{"compound": "Sr₃As₂ (strontium arsenide)", "space_group": "P3̄m1, trigonal", "system": "carbon-for-arsenic substitution (C_As), 1 in 12", "method": "DFT-HSE06", "remark": "doubtful", "calculated largest Eg near the Fermi energy [eV]": 1.265}
{"compound": "FrScSe2", "space_group": "P63/mmc", "system": "Bi substituting for Se, 1 in 16", "method": "mTASK", "remark": "doubtful: the moment doesn't fit the electron count, so bands are partly filled on this k-mesh", "calculated largest Eg near the Fermi energy [eV]": 1.407, "calculated ε(lowest unoccupied) − ε(highest occupied) [eV]": 0.000}
{"compound": "Na₂CdMnCl₆", "space_group": "R3, rhombohedral", "system": "neutral sodium vacancy defect (v_Na) (site 1 of 2), 30-atom cell", "method": "DFT (LDA)", "calculated largest Eg near the Fermi energy [eV]": 1.030, "calculated ε(lowest unoccupied) − ε(highest occupied) [eV]": 0.000}
{"compound": "AgBi₃O₄Br₂", "space_group": "Amm2, orthorhombic", "system": "germanium-for-bismuth substitution (Ge_Bi) (site 2 of 3), 1 in 9", "method": "r2SCAN+rVV10", "calculated largest Eg near the Fermi energy [eV]": 1.178, "calculated ε(lowest unoccupied) − ε(highest occupied) [eV]": 1.178}
{"compound": "Li₂MgMnF₆", "space_group": "R3, rhombohedral", "system": "neutral magnesium vacancy defect (v_Mg), 40-atom cell", "method": "DD-RSH-CAM", "remark": "doubtful", "calculated largest Eg near the Fermi energy [eV]": 4.014}
{"compound": "ordered Ge₁.₅SnSi₀.₅N₄", "space_group": "Pm, monoclinic", "system": "bismuth-for-tin substitution (Bi_Sn) (site 1 of 2), 1 in 4", "method": "B3LYP", "remark": "doubtful: the moment doesn't fit the electron count, so bands are partly filled on this k-mesh", "calculated largest Eg near the Fermi energy [eV]": 1.021, "calculated ε(lowest unoccupied) − ε(highest occupied) [eV]": 0.000, "total spin magnetic moment of the cell [μ_B]": 0.750, "largest on-site spin moment [μ_B]": 0.168}
{"compound": "Ba2SrNBi", "space_group": "P2/m", "method": "DFT-HSE06", "calculated largest Eg near the Fermi energy [eV]": 0.252, "calculated ε(lowest unoccupied) − ε(highest occupied) [eV]": 0.252}
{"compound": "Sr2SnO4", "space_group": "Pbam", "method": "evGW0@PBEsol", "calculated largest Eg near the Fermi energy [eV]": 4.258, "calculated ε(lowest unoccupied) − ε(highest occupied) [eV]": 4.258, "experiment": "Sr2SnO4 (Cmce): optical gap = 4.6 eV (roughly, at an unstated temperature, by optical absorption)"}
{"compound": "AlBrI2", "space_group": "Cm", "system": "neutral I-on-Br antisite, 36-atom cell", "method": "HSE06+D3", "calculated largest Eg near the Fermi energy [eV]": 3.325, "calculated ε(lowest unoccupied) − ε(highest occupied) [eV]": 3.325}
{"compound": "ordered Mg₀.₅Zn₀.₅Se", "space_group": "Pmn2₁, orthorhombic", "system": "aluminum-for-zinc substitution (Al_Zn), 6.25% Al", "method": "DFT-HSE06", "calculated largest Eg near the Fermi energy [eV]": 2.827, "calculated ε(lowest unoccupied) − ε(highest occupied) [eV]": 0.000}
{"compound": "K₃AlO₃", "space_group": "C2/m, monoclinic", "system": "lead-for-aluminum substitution (Pb_Al), 1 in 4", "method": "DFT-HSE06", "calculated largest Eg near the Fermi energy [eV]": 1.788, "calculated ε(lowest unoccupied) − ε(highest occupied) [eV]": 1.462, "total spin magnetic moment of the cell [μ_B]": 1, "largest on-site spin moment [μ_B]": 0.241}
{"compound": "ordered ScOCl₀.₅Br₀.₅", "system": "two-dimensional structure", "method": "DFT-HSE06", "calculated largest Eg near the Fermi energy [eV]": 4.815, "calculated ε(lowest unoccupied) − ε(highest occupied) [eV]": 4.815}
{"compound": "orthorhombic cadmium metastannate", "system": "selenium-for-oxygen substitution (Se_O) (3-fold site), 8.33% Se", "method": "rMGGAC", "calculated largest Eg near the Fermi energy [eV]": 1.213, "calculated ε(lowest unoccupied) − ε(highest occupied) [eV]": 1.213, "experiment": "undoped CdSnO3 (Pnma): band gap = 3.0 eV (powder)"}
{"compound": "BaSrBiSbO₆", "space_group": "R3, rhombohedral", "system": "neutral antimony self-interstitial (Sbᵢ), 30-atom cell", "method": "DFT-HSE06", "calculated largest Eg near the Fermi energy [eV]": 1.118, "calculated ε(lowest unoccupied) − ε(highest occupied) [eV]": 0.000}
{"compound": "NaTl₂AlF₆", "space_group": "Fm3̄m, cubic", "system": "neutral aluminum vacancy defect (v_Al), 40-atom cell", "method": "DFT-HSE06", "calculated largest Eg near the Fermi energy [eV]": 2.127, "calculated ε(lowest unoccupied) − ε(highest occupied) [eV]": 1.567, "total spin magnetic moment of the cell [μ_B]": 1}
{"compound": "K2NiF4-type Ca2SiO4", "space_group": "I4/mmm", "system": "Zr substituting for Ca, 1 in 10", "method": "DFT-HSE06", "calculated largest Eg near the Fermi energy [eV]": 4.337, "calculated ε(lowest unoccupied) − ε(highest occupied) [eV]": 1.499}
{"compound": "ZnIr₂Te₄", "space_group": "I4₁/amd, tetragonal", "method": "DFT-r2SCAN", "calculated largest Eg near the Fermi energy [eV]": 0.689, "calculated ε(lowest unoccupied) − ε(highest occupied) [eV]": 0.689}
{"compound": "BaHgSnS4", "space_group": "Ama2", "system": "Bi substituting for Sn, 1 in 4", "method": "PBE0", "remark": "doubtful", "calculated largest Eg near the Fermi energy [eV]": 1.550, "experiment": "undoped BaHgSnS4 (Ama2): band gap = 2.77 eV (powder)"}
{"compound": "ordered Cd₀.₁₂₅Zn₀.₈₇₅Te", "space_group": "P3m1, trigonal", "system": "indium-for-zinc substitution (In_Zn) (site 5 of 7), 1 in 21", "method": "DFT-PBEsol", "calculated largest Eg near the Fermi energy [eV]": 0.717, "calculated ε(lowest unoccupied) − ε(highest occupied) [eV]": 0.000}
{"compound": "Na2ZrF6", "space_group": "P-31m", "method": "DFT-HSE06", "calculated largest Eg near the Fermi energy [eV]": 9.336, "calculated ε(lowest unoccupied) − ε(highest occupied) [eV]": 9.336}
{"compound": "B₆P₃AsSb₂", "space_group": "Cm, monoclinic", "method": "DFT-HSE06", "calculated largest Eg near the Fermi energy [eV]": 1.208, "calculated ε(lowest unoccupied) − ε(highest occupied) [eV]": 1.208}
{"compound": "RbTlI2", "space_group": "R-3m", "system": "In substituting for Tl, 1 in 7", "method": "DFT (LDA)", "calculated largest Eg near the Fermi energy [eV]": 2.534, "calculated ε(lowest unoccupied) − ε(highest occupied) [eV]": 2.534}
{"compound": "AcZnPO", "space_group": "P4/nmm, tetragonal", "method": "DFT-HSE06", "calculated largest Eg near the Fermi energy [eV]": 1.302, "calculated ε(lowest unoccupied) − ε(highest occupied) [eV]": 1.302}
{"compound": "Ba₂PdSe", "space_group": "R3̄m, rhombohedral", "system": "neutral barium vacancy defect (v_Ba), 28-atom cell", "method": "DFT-PBEsol", "remark": "doubtful: the moment doesn't fit the electron count, so bands are partly filled on this k-mesh", "calculated largest Eg near the Fermi energy [eV]": 0.764, "calculated ε(lowest unoccupied) − ε(highest occupied) [eV]": 0.000}